Computed values

At the SevenNet-0 (machine-learned potential) level, ZrMnCoGe (F-43m) (-3% biaxial strain in the (001) plane) shows a cell volume per atom of 14.5 Å^3/atom.

At the HSE06 hybrid DFT level, ordered Hf0.5Ti0.5W2 (F-43m) shows a heat of formation of -0.05 eV atom⁻¹.

According to DFT (PBEsol), YInSc2Ga2N6 (Cm) has a heat of formation of -0.95 eV atom⁻¹.

At the r2SCAN meta-GGA level, dimolybdenum nitride (R-3m) (at 4 GPa) (remark: without LO-TO splitting) shows a highest phonon wavenumber at q = 0 (without LO–TO splitting) of 638 cm^-1.

According to r2SCAN meta-GGA, AgAlO2 (P63/mmc) (-0.75% biaxial strain in the (11-20) plane) has a calculated minimum direct band gap of 3.121 eV.

According to HSE06 hybrid DFT, Fe2CrCSn (P4/mmm) (+3% uniaxial strain along [001]) (remark: doubtful; without LO-TO splitting) has a highest phonon wavenumber at q = 0 (without LO–TO splitting) of 596 cm^-1.

As measured, unstrained FeSi2 (P4/mmm) has a volume of 12.88 Å³/atom (diffraction). According to PET-OMat-S (machine-learned potential), iron disilicide (P4/mmm) (+2% uniaxial strain along [001]) has a cell volume per atom of 12.7 Å^3/atom.

According to DFT (PBEsol), stannite Cu2ZnSiTe4 (I-42m) (remark: without LO-TO splitting) has a highest phonon wavenumber at q = 0 (without LO–TO splitting) of 345 cm^-1.

According to r2SCAN meta-GGA, Zr3W2AlC2 (P3m1) has a cell volume per atom of 16.0 Å^3/atom.

According to AM05, MgRh2Si (Fm-3m) has a calculated E_gap of 0.00 eV.

At the DFT-LDA level, In2TaAsO8 (Cmmm) shows a calculated minimum direct band gap of 0.972 eV.

According to PET-OMAD-S (machine-learned potential), Y2ScInN4 (I4/mmm) has a heat of formation of -1.37 eV atom⁻¹.